r2SCAN meta-GGA predicts that monoclinic YMnTeO₆ (space group C2/c) has a largest spin moment on one atom of 3.730 μB.
r2SCAN meta-GGA predicts that orthorhombic Sr₄V₂O₇ (space group Cmce) has a largest spin moment on one atom of 1.770 μB.
PBE+U gives monoclinic Ca₅Mn₄CO₁₃ (space group Pm) a largest spin moment on one atom of 3.860 μB.
r2SCAN meta-GGA gives hexagonal SmCo₂Al₃ (space group P6/mmm) (+1% (0001) biaxial strain) a largest spin moment on one atom of 5.296 μB.
HSE06 hybrid DFT predicts that hexagonal La₂Mn₂N₃Cl₃ (space group P6̄m2) has a largest spin moment on one atom of 4.237 μB.
HSE06 hybrid DFT gives CdMnSeTe (space group Cm) (+0.75% uniaxial strain along [100]) a largest spin moment on one atom of 4.290 μB.
LDA+U predicts that tetragonal MnNb₂O₆ (manganese niobate) (space group P4₂/mnm) has a largest spin moment on one atom of 4.485 μB.
PBE+U predicts that cubic CaV₃Rh₄O₁₂ (space group Im3̄) has a largest spin moment on one atom of 1.930 μB.
r2SCAN meta-GGA gives AlBi2FeO6 (space group R3) (on the lattice of ScBi2FeO6) a largest spin moment on one atom of 4.084 μB.
PBE+U gives AgCoV3O8 (space group Cm) a largest spin moment on one atom of 2.680 μB.
SCAN predicts that rhombohedral SbInNi₂O₆ (space group R3) has a largest spin moment on one atom of 1.626 μB. When it is measured, the ordered moment is 1.89 μB (for Ni, at 1.7 K, by neutron diffraction, on a powder).
DFT (PBEsol) predicts that cubic strontium nickel tungstate (-1.6% (111) biaxial strain) has a largest spin moment on one atom of 1.602 μB, an energy relative to the unstrained cell of 5.927 meV/atom and a mean in-plane stress, positive in tension of -4.744 GPa. Experimentally, Sr2NiWO6 (I4/m) has an ordered moment of 1.9 μB (for Ni, give or take 0.2, at 1.5 K, by neutron diffraction, on a powder).
PBE+U gives K2CoZnF6 (space group P4/mmm) a largest spin moment on one atom of 2.760 μB.
HSE06 hybrid DFT predicts that monoclinic KCrP₂S₇ (space group C2) has a largest spin moment on one atom of 2.817 μB.
DFT (PBE) gives tetragonal CsGaRe₂O₆ (space group P4/mmm) (remark: doubtful) a largest spin moment on one atom of 0.000 μB.
DFT (PBEsol) gives tetragonal YBaCuRuO₅ (space group P4mm) (+1.6% (001) biaxial strain) (remark: doubtful) a largest spin moment on one atom of 0.481 μB.
DFT (PBEsol) gives trigonal LaCeO₃ (space group P3m1) (+2.4% equibiaxial strain in (0001), other strain components zero) a largest spin moment on one atom of 0.859 μB, an energy relative to the unstrained cell of 16.76 meV/atom and a mean in-plane stress, positive in tension of 7.269 GPa.
WC gives NiCO3 (space group R-3c) (+1% biaxial strain in the (0001) plane) a largest spin moment on one atom of 1.550 μB. Measurements on NiCO3 (R-3c) find an ordered moment of 1.9 μB (for Ni, at 4.5 K, by neutron diffraction, on a powder).
DFT (PBEsol) gives orthorhombic VSe (vanadium monoselenide) (space group Cmcm) (+3% equibiaxial strain in (001), other strain components zero) a largest spin moment on one atom of 2.072 μB, an energy relative to the unstrained cell of 16.77 meV/atom and a mean in-plane stress, positive in tension of 5.064 GPa.
optB86b-vdW gives tetragonal Sn₂CoZnS₄ (space group P4/mmm) (using the Pb₂CoZnS₄ cell parameters) (remark: doubtful) a largest spin moment on one atom of 1.383 μB.
rev-vdW-DF2 predicts that monoclinic FeCl₂ (iron(II) chloride) (space group C2/m) (+3% equibiaxial strain in (001), other strain components zero) (remark: not the ground state) has a largest spin moment on one atom of 3.467 μB, an energy relative to the unstrained cell of 9.202 meV/atom and a mean in-plane stress, positive in tension of 2.507 GPa. As measured, unstrained FeCl2 (hexagonal, R-3m) has an ordered moment of 4.4 μB (for Fe, neutron diffraction).
DFT (PBE) gives CaNiCl5 (space group C2/c) a largest spin moment on one atom of 0.178 μB.
DFT (PBE) predicts that tetragonal Mn₆SnGeC₂ (space group P4/mmm) has a largest spin moment on one atom of 1.203 μB.
DFT (PBE) gives hexagonal Ta₂Tc₃Fe (space group P6₃/mmc) a largest spin moment on one atom of 1.560 μB.